DFT (PBEsol) gives Ta4Mo in R-3m a density of states within about 0.2 eV of the Fermi energy of 1.038 states/eV per atom. DFT (PBEsol) gives W2MoGeC4 in P3m1, No. 156 ((11-20) in-plane biaxial strain of +1%, no out-of-plane cell relaxation) a density of states within about 0.2 eV of the Fermi energy of 0.505 states/eV per atom, a strain energy of 4.122 meV per atom and an average in-plane normal stress (+ tensile, − compressive) of 5.192 GPa. DFT (PBEsol) predicts that V2AlC in R-3m, No. 166 has a density of states within about 0.2 eV of the Fermi energy of 0.812 states/eV per atom, a Fermi-surface average of vF of 2.502 10⁵ m/s, a modulus of rigidity (Hill average) of 75.51 GPa, a VRH Young's modulus of 197.9 GPa, a Drude plasma energy ħω_p averaged over directions of 3.778 eV and an intraband plasma energy for polarisation parallel to the basal plane of 3.771 eV. When V2AlC (211 MAX phase, P63/mmc) is measured, the Young's modulus is 283 GPa. When V2AlC (P63/mmc) is measured, the shear modulus is 116 GPa (polycrystal, ultrasonic speeds of sound). r2SCAN+rVV10 predicts that Ni2Cu3 in C2/m, No. 12 has a density of states within about 0.2 eV of the Fermi energy of 0.729 states/eV per atom. SOGGA gives CaLaAuCu in F-43m, No. 216 a density of states within about 0.2 eV of the Fermi energy of 0.673 states/eV per atom, a Fermi-surface average of vF of 4.695 10⁵ m/s, a modulus of rigidity (Hill average) of 25.16 GPa, a VRH Young's modulus of 66.68 GPa, an elastic stiffness coefficient c11 of 91.57 GPa and an elastic stiffness coefficient c12 of 49.61 GPa. HISS predicts that ScRhPdCd in F-43m, No. 216 has a density of states within about 0.2 eV of the Fermi energy of 0.435 states/eV per atom and a Fermi-surface average of vF of 4.745 10⁵ m/s. DFT (r2SCAN) gives LiIr in P-6m2, No. 187 a density of states within about 0.2 eV of the Fermi energy of 0.617 states/eV per atom, a Drude plasma energy ħω_p averaged over directions of 7.192 eV, an intraband plasma energy for polarisation parallel to the basal plane of 8.801 eV, a c-axis Drude plasma frequency of 0.506 eV, an orientation-averaged ρλ product of 7.998 10⁻¹⁶ Ω m² and a bulk resistivity × MFP, basal plane of 5.347 10⁻¹⁶ Ω m². r2SCAN+D3(BJ) gives ZrTiSb2O in C2/m, No. 12 a density of states within about 0.2 eV of the Fermi energy of 0.389 states/eV per atom. optB88-vdW predicts that Y6Al2N in Fm-3m, No. 225 has a density of states within about 0.2 eV of the Fermi energy of 0.741 states/eV per atom. TASK gives CaZn3Al in I4mm, No. 107 (at p = 2 GPa) a density of states within about 0.2 eV of the Fermi energy of 0.348 states/eV per atom. DFT (r2SCAN) predicts that Ba2YZrO6 in C2/m, No. 12 ((001) biaxial strain, ε = -2.4%) has a density of states within about 0.2 eV of the Fermi energy of 0.994 states/eV per atom, a strain energy of 11.02 meV per atom and an average in-plane normal stress (+ tensile, − compressive) of -4.716 GPa. AM05 predicts that InGeSb2 in R-3m (on the lattice of InSnSb2) has a density of states within about 0.2 eV of the Fermi energy of 0.607 states/eV per atom and a Fermi-surface average of vF of 9.078 10⁵ m/s. AM05 gives LuCu4In in F-43m, No. 216 a density of states within about 0.2 eV of the Fermi energy of 0.116 states/eV per atom. DFT (r2SCAN) gives NiAs-type PtSn in P6_3/mmc, No. 194 ((0001) biaxial strain, ε = +1.5%) a density of states within about 0.2 eV of the Fermi energy of 0.356 states/eV per atom, a Fermi-surface average of vF of 10.25 10⁵ m/s, a strain energy of 7.641 meV per atom and an average in-plane normal stress (+ tensile, − compressive) of 3.779 GPa. LDA (VWN) predicts that InAl3N3Sb in P3m1, No. 156 has a density of states within about 0.2 eV of the Fermi energy of 0.137 states/eV per atom. PBEsol+SOC predicts that Mn2Ni3Ag in P4/mmm, No. 123 has a density of states within about 0.2 eV of the Fermi energy of 0.593 states/eV per atom, a largest on-site spin moment of 3.257 μ_B and a largest single-atom μ_orb (magnitude) of 0.044 μ_B.